With SevenNet-l3i5+D3(BJ) (machine-learned potential), we obtain for ordered Hf$_{0.25}$Ti$_{0.75}$O$_2$ [Cmmm, no. 65] a volume per atom of 11.0 Å³ per atom.
Calculations on ZrSSe [P3m1, no. 156] (-2.4% uniaxial strain along [11-20]) with PET-OMAD-S+D3(BJ) (machine-learned potential) yield a volume per atom of 21.2 Å³ per atom.
In experiments on unstrained Sr2TiO4 (I4/mmm), the volume is 13.58 Å³/atom (diffraction). Calculations on Ruddlesden-Popper strontium orthotitanate [I4/mmm, no. 139] (-2% biaxial strain in the (110) plane) with GGA-PBE yield a volume per atom of 13.6 Å³ per atom.
In experiments on unstrained BaTiO3 (Pm-3m), the volume is 12.89 Å³/atom (diffraction). Calculations on cubic perovskite barium titanate (-2% biaxial strain in the (001) plane) with rigid-ion Morse (force field) yield a volume per atom of 12.6 Å³ per atom.
With rev-vdW-DF2, we obtain for Sn$_2$OH$_2$ [C2/m, no. 12] (+0.75% biaxial strain in the (010) plane) a volume per atom of 17.2 Å³ per atom.
Calculations on NiSnC [F-43m] with GGA-PBEsol yield a volume per atom of 13.9 Å³ per atom.
When AlRu (Pm-3m) is measured, the volume is 13.39 Å³/atom (diffraction). Calculations on B2 AlRu with WC yield a volume per atom of 13.3 Å³ per atom.
When CsBiF6 (R-3) is measured, the volume is 18.78 Å³/atom (diffraction). Calculations on cesium hexafluorobismuthate [R$\bar{3}$, no. 148] with PET-MAD-S 1.6 (machine-learned potential) yield a volume per atom of 19.0 Å³ per atom.
Calculations on InH$_2$F [P4/mmm, no. 123] with r²SCAN yield a volume per atom of 15.1 Å³ per atom.
With PET-MAD-S 1.6 (machine-learned potential), we obtain for HfTaAlC [P$\bar{3}$m1, no. 164] (-2.4% uniaxial strain along [0001]) a volume per atom of 15.1 Å³ per atom.
With GGA-PBEsol, we obtain for Ru$_4$Rh$_2$CoNiAl$_8$ [Cmmm, no. 65] a volume per atom of 12.8 Å³ per atom.
With GGA-PBEsol, we obtain for γ-Nb$_4$N$_3$ a volume per atom of 11.6 Å³ per atom.